DFT results

Within DFT-PBE, KYZn2Sb2 (Pmm2) (at 3 GPa) is found to have a volume of 25 Å³ per atom.

Within DFT-PBEsol, Ir4InAlB4 (C2/m) is found to have a volume of 12 Å³ per atom.

Within DFT-PBE, MnZnO2 (I41/amd) is found to have a volume of 11 Å³ per atom.

Within PET-OMat-S (machine-learned potential), Na12Au2CuAgO8 (Amm2) is found to have a volume of 18 Å³ per atom.

Within PET-OMat-S (machine-learned potential), Tl₂MnCoBr₆ (P3̄m1) (+1.5% isotropic strain within the (0001) plane) is found to have a volume of 32 Å³ per atom.

Ba₂PTaO₆ (P4/mmm) was studied in DFT-r2SCAN, where its volume equals 14 Å³ per atom.

Within DFT-PBE, Fe2Co3Pt3 (P-4m2) (+1.2% uniaxial strain along [001]) is found to have a volume of 13 Å³ per atom.

Within DFT-PBEsol, AgYS2 (R-3m) is found to have a volume of 20 Å³ per atom.

Within rVV10, bcc Fe (Im-3m) is found to have a volume of 11 Å³ per atom. As measured, it has a volume of 11.76 Å³/atom (298 K, diffraction).

Within DFT-PBEsol, LiNO₃ (lithium nitrate) (R3̄c) (+0.5% [112̄0] uniaxial strain) is found to have a volume of 9 Å³ per atom.

ordered Cd₀.₅Zn₀.₅Te (P3m1) was studied in Stillinger-Weber (force field), where its volume equals 31 Å³ per atom.

Sn₂PbSi (R3m) was studied in MACE-MPA-0 (machine-learned potential), where its volume equals 33 Å³ per atom.